First-principles data

| Crystal | Symmetry | System | Theory | Remark | Cell volume per atom [Å3/atom] | observed |
|---|---|---|---|---|---|---|
| trigonal AlBAs2 | P-3m1 | - | PBE+D3(BJ) | - | 17.5 | - |
| theta-Al2O3 | C2/m | +1.5% uniaxial strain along [010] | PBE | - | 9.7 | unstrained Al2O3 (C2/m): volume = 9.37 Å³/atom (diffraction) |
| perovskite-type YRh3B | - | +1.5% biaxial strain in the (110) plane | PBE | - | 15.2 | unstrained YRh3B (Pm-3m): volume = 14.44 Å³/atom (diffraction) |
| monoclinic Sc2TaNbO8 | P2 | - | r²SCAN | - | 11.7 | - |
| cubic FePtPd2 | Fm-3m | at 6 GPa | PET-OMat-S (machine-learned potential) | - | 14.5 | - |
| tetragonal SnGe4Te5 | I4/mmm | at 2 GPa | PBE | - | 27.3 | - |
| anatase TiO2 | - | at 10 GPa | Buckingham (force field) | - | 10.7 | TiO2 (I41/amd) at ambient pressure: volume = 11.37 Å³/atom (298 K, diffraction) |
| rhombohedral Cd2AsF | R3m | at 2 GPa | LDA | doubtful: it relaxed to a cell whose proportions differ from the given one's by over 8% | 16.3 | - |
| monoclinic HfTaTiSi6 | P2 | - | PBEsol | - | 14.7 | - |
| orthorhombic WTiO4 | Cmmm | -2% biaxial strain in the (010) plane | PET-OMat-S (machine-learned potential) | doubtful: it relaxed to a cell whose proportions differ from the given one's by over 8% | 11.2 | - |
| rhombohedral NaBiTi2O6 | R3 | +1.6% uniaxial strain along [0001] | PBEsol | - | 11.7 | - |
| Li4Cl3Br | C2/m | +3% biaxial strain in the (001) plane | PBEsol | - | 17.8 | - |
| Ti2CN | P3m1 | - | PET-OMat-S (machine-learned potential) | - | 9.9 | - |
| δ3-MoN | - | - | PBEsol | - | 9.8 | volume = 10.01 Å³/atom (diffraction) |
| beta-CuSe | - | -1.6% biaxial strain in the (001) plane | PET-OMAD-S (machine-learned potential) | - | 18.5 | unstrained CuSe (P63/mmc): volume = 19.31 Å³/atom (diffraction) |
| RhH3 | R-3c | - | SevenNet-l3i5 (machine-learned potential) | doubtful: it relaxed to a cell whose proportions differ from the given one's by over 8% | 7.6 | - |
| hexagonal ZnIn2SnO6 | P-6m2 | at 10 GPa | r²SCAN | - | 12.1 | - |
| AuInS3 | C2/c | - | PET-MAD-S 1.6 (machine-learned potential) | - | 22.2 | - |
| LaCo4Sb12 | Im-3 | - | PBE | - | 23.0 | - |
| tetragonal SnO2 | P4_2/nmc | - | PBE | - | 12.0 | SnO2 (P42/mnm): volume = 11.92 Å³/atom (diffraction) |
| hexagonal TaNb5N6 | P-62m | -0.8% biaxial strain in the (0001) plane | revPBE | - | 10.8 | - |
| cubic ZrIr4Al | F-43m | - | LDA | - | 15.8 | - |
| orthorhombic MgSnO3 | Pnma | - | MACE-MPA-0 (machine-learned potential) | - | 11.4 | - |
| MgCd2ZnO4 | R3m | - | LDA | - | 13.6 | - |